According to LDA, C5MoTa4 (I4/m) has a depth of absorption at 30.4 nm by TDDFT of 5.7 nm, a depth of absorption at 58.4 nm by TDDFT of 5.8 nm, a reflectance at 30.4 nm by TDDFT of 4.41 % and a reflectance at 58.4 nm by TDDFT of 33.0 %.
According to r²SCAN, As2Ru3Sc3Si (P-62m) has a phonon-limited resistivity at 300 K along the best direction of 7.20 μΩ cm, a ratio of the highest to the lowest resistivity by direction of 35.58, a phonon-limited resistivity at 77 K by Ziman's formula in r2SCAN of 3.44 μΩ cm, a rise of the phonon-limited resistivity with temperature at 300 K in r2SCAN of 0.364 % per K, a Drude lifetime of the electrons at 300 K in r2SCAN of 17.3 fs and a plasma energy in r2SCAN of 3.72 eV.
According to PBEsol, CHf2Sn MAX phase has a volume of 16.9 Å³ per atom.
According to r²SCAN+U, FeIn3O6 (Ia-3) has a hole mass in the lightest direction of 4.84 mₑ, a hole mass in the heaviest direction of 4.84 mₑ, a density-of-states mass of the holes of 8.65 mₑ, a holes' distance to the next band at their edge of 0.00 eV, a holes' least distance to the next band, among the states near their edge of 0.00 eV and a distance from the holes' edge to the other spin's of 0.00 eV.
At the r²SCAN level, AuCdNb6 (Pm-3) shows a volume of 18.1 Å³ per atom.
At the r²SCAN+rVV10 level, AuKMn2P2 (I4mm) shows a magnetic moment of 0.00 μB per atom.
According to PBEsol, CaIn2La5 (I4/mmm) has a logarithmic mean energy of the phonons that couple of 6.7 meV, a London penetration depth without defects of 101 nm, a coherence length without defects of 28 nm, a spread of the superconducting gap over the Fermi surface of 29 %, a product of λ and the phonons' mean square energy of 68 meV² and a depairing current density without defects of 36 MA/cm².
According to r²SCAN, LiSe2Sm (R-3m) has an electronic permittivity by r2SCAN of 6.31.
At the r²SCAN level, Ga5Zr11 (Amm2) shows a magnetic moment of 0.05 μB per atom.
At the HSE06 level, KNdPdO3 (C2/m) (remark: 4f levels left out) shows a calculated band gap of 2.42 eV.
At the r²SCAN, from the optical spectrum level, Rh3ScSi7 (R-3c) shows a plasma energy of the free electrons of 1.74 eV.
According to PBEsol, RhSn (P-62m) has a resistivity at 300 K of a square wire 8 nm wide of 5.0 μΩ cm.
According to the Bethe-Salpeter equation (on r²SCAN's bands), H5K3Zn (I4/mcm) has a total oscillator strength of the first bright exciton of 2.69 per nm³, a best-polarised oscillator strength of the first bright exciton of 4.0 per nm³, a binding energy of the lowest singlet exciton by the Bethe-Salpeter equation of 0.869 eV and a height of the first bright exciton above the lowest singlet of 0.000 meV.
In experiments on Ho2O3 (Ia-3), the volume is 14.80 Å³/atom (diffraction). At the r²SCAN level, A-type Ho2O3 shows a volume of 13.2 Å³ per atom.
Measurements on PrCd3 (Fm-3m) find a formation enthalpy of -155.2 kJ/mol (298 K, solution calorimetry in liquid Sn). According to r²SCAN, PrCd3 (Fm-3m) has a formation energy of -0.36 eV per atom.
According to r²SCAN, Ba3Ti2GeO9 (Cm) has an electronic permittivity by r2SCAN of 5.32.
Measurements on ZnBr2 (I41/acd) find a volume of 29.42 Å³/atom (diffraction). According to r²SCAN+D4, ZnBr2 (R-3m) has a volume of 25.4 Å³ per atom.
At the r²SCAN+rVV10 level, Ag2Cs3LiTe3 (Cmcm) shows a static dielectric constant of 8.0.
According to r²SCAN+rVV10, BaK2S4Sn (Cm) has a lowest optical vibration at Γ of 68 cm⁻¹ and a highest vibration at Γ, with the longitudinal shift of 358 cm⁻¹.
At the r²SCAN level, MgMo3S4 (P1) shows a density of 5.06 g/cm³, an energy above competing phases of -16 meV/atom and a cohesive energy of 4.79 eV/atom.
According to r²SCAN, F6LiSb (R-3) has a calculated band gap of 6.26 eV.
At the r²SCAN level, PdP4 (C2/m) shows a magnetic moment of 0.00 μB per atom.
According to PBEsol, Al2BaSi2 (I4/mmm) has a formation energy of -0.34 eV per atom.
According to r²SCAN, Cs2PbP2 (Ibam) has a magnetic moment of 0.00 μB per atom.
At the HSE06 level, Bi2LiO6Sb (R3) shows a magnetic moment of 0.00 μB per atom.
According to r²SCAN with spin-orbit coupling, by independent particles and with the shift to HSE06's gap, at 589 nm, AuKS2 (C2/m) (gap: HSE06, wavelength: 589, thickness: 500) has a refractive index at 589 nm, if that lies below the direct gap with spin-orbit coupling of 2.66 and a birefringence at 589 nm, if that lies below the direct gap with spin-orbit coupling of 1.406.
At the r²SCAN level, FePSe (P21/c) shows a calculated least direct gap of 1.24 eV.
According to r²SCAN+rVV10, CrRb2Se2 (Ibam) has a density of 3.92 g/cm³, an energy above competing phases of 46 meV/atom and a cohesive energy of 3.22 eV/atom.
At the r²SCAN level, MoOsTa2 (Fm-3m) shows a magnetic moment of 0.00 μB per atom.
At the r²SCAN+rVV10 level, BrScTe (Pmmn) shows a magnetic moment of 0.00 μB per atom.
At the r²SCAN+rVV10, from the Fermi surface level, B2Ir3La (P6/mmm) shows a mean plasma frequency of 3.93 eV.
According to r²SCAN+rVV10, CoCs2F6Na (Fm-3m) (no spin) has a formation energy of -2.81 eV per atom.